When PtS (P42/mmc) is measured, the band gap is 0.64 eV (tetragonal, B17, polycrystal, thermal gap, p-type). According to r²SCANh, cooperite (PtS) has a calculated electronic band gap of 1.54 eV.

Measurements on BaTiO3 (Pm-3m) find a band gap of 3.41 eV (thermal gap from high-temperature equilibrium conductivity (above 600 C), conductivity minimum vs PO2). At the HSE06 level, cubic perovskite BaTiO3 shows a calculated electronic band gap of 3.22 eV.

At the DD-RSH-CAM level, Al17O21N3 (space group P1) shows a calculated electronic band gap of 7.53 eV.

According to HSE06, Ca2(O2)F2 (space group P-3m1) has a calculated electronic band gap of 5.55 eV.

At the HSE06 level, Ba3SnS4 (space group Pm-3m) shows a calculated electronic band gap of 1.44 eV.

According to r²SCAN+rVV10, orthorhombic GdSI (space group Pmmn) has a calculated electronic band gap of 2.71 eV.

According to HSE06, orthorhombic Ti4AgN2 (space group Cmcm) has a calculated electronic band gap of 0.00 eV.

At the HSE06 level, hexagonal TiMoN2 (space group P-6m2) shows a calculated electronic band gap of 0.00 eV.

According to DD-r²SCANH with spin-orbit coupling, monoclinic GePN3 (space group P21) has a calculated electronic band gap of 6.38 eV.

At the DD-RSH-CAM with spin-orbit coupling level, Ag2HgSiTe2S2 (space group C2) shows a calculated electronic band gap of 1.33 eV.

Experimentally, YScO3 (phase not stated) has a band gap of 5.8 eV (film, co-sputtered on Ge). At the evGW0 level, orthorhombic perovskite YScO3 shows a calculated electronic band gap of 7.49 eV.

Experimentally, ZnTe (P63mc) has a band gap of 2.3 eV (nanostructure, micro-photoluminescence of single nanowires at room temperature). According to HSE06, wurtzite ZnTe (space group P63mc) has a calculated electronic band gap of 2.35 eV.

According to r2SCAN, normal spinel Li2ZnCl4 has a calculated electronic band gap of 4.95 eV.

According to HSE06, Na2AgF4 (space group P21/c) has a calculated electronic band gap of 2.97 eV.

At the HSE06 level, β-BiFeO3 (space group Pnma) shows a calculated electronic band gap of 2.92 eV.

According to HSEsol, monoclinic Ca5Pb2HgBr16 (space group Cm) (spin polarisation off) has a calculated electronic band gap of 3.06 eV.

According to HSE06, rhombohedral CaSiF6 (space group R-3) has a calculated electronic band gap of 9.71 eV.

At the DD-RSH-CAM with spin-orbit coupling level, tetragonal Ag2HgSiSe4 (space group I-42m) shows a calculated electronic band gap of 1.18 eV.

According to r²SCAN+rVV10, Sc7SbSe5 (space group Cmcm) has a calculated electronic band gap of 0.00 eV.

At the r²SCANh level, ZrNbO4F (space group P2221) shows a calculated electronic band gap of 4.51 eV.

According to r2SCAN, monoclinic In7V8WO32 (space group C2/m) has a calculated electronic band gap of 0.57 eV.

At the r²SCAN+U level, CuFe2V3O12 (space group P-1) shows a calculated electronic band gap of 0.87 eV.

When FePt (P4/mmm) is measured, the band gap is 0 eV (metallic, no gap). According to r2SCAN, rhombohedral FePt (space group R-3m) has a calculated electronic band gap of 0.00 eV.

According to DD-RSH-CAM with spin-orbit coupling, trigonal HfSeS (space group P3m1) has a calculated electronic band gap of 1.42 eV.

At the HSE06 level, monoclinic Sr2As2O7 (space group C2/m) shows a calculated electronic band gap of 5.54 eV.

At the r2SCAN level, trigonal Ni5Cu4 (space group P-3m1) shows a calculated electronic band gap of 0.00 eV.

According to HSE06, orthorhombic Pr2GaTe (space group Cmcm) (remark: 4f levels left out) has a calculated electronic band gap of 0.00 eV.

At the r²SCANh level, monoclinic Zn16Ti5Ge3O32 (space group C2/m) (spin polarisation off) shows a calculated electronic band gap of 2.88 eV.

According to r2SCAN, monoclinic Li4AlZrSi2O8(PO4) (space group Cc) has a calculated electronic band gap of 5.20 eV.

According to HSE06, monoclinic Nd2Ta2O7Cl2 (space group C2/m) (remark: 4f levels left out) has a calculated electronic band gap of 4.67 eV.

In experiments on Ag2CdSiS4 (Pmn21), the band gap is 2.56 eV (powder, diffuse reflectance). At the HSE06 level, monoclinic Ag2CdSiS4 (space group Pc) shows a calculated electronic band gap of 2.57 eV.

According to rev-vdW-DF2, rhombohedral Ca4S3 (space group R-3m) has a calculated electronic band gap of 0.00 eV.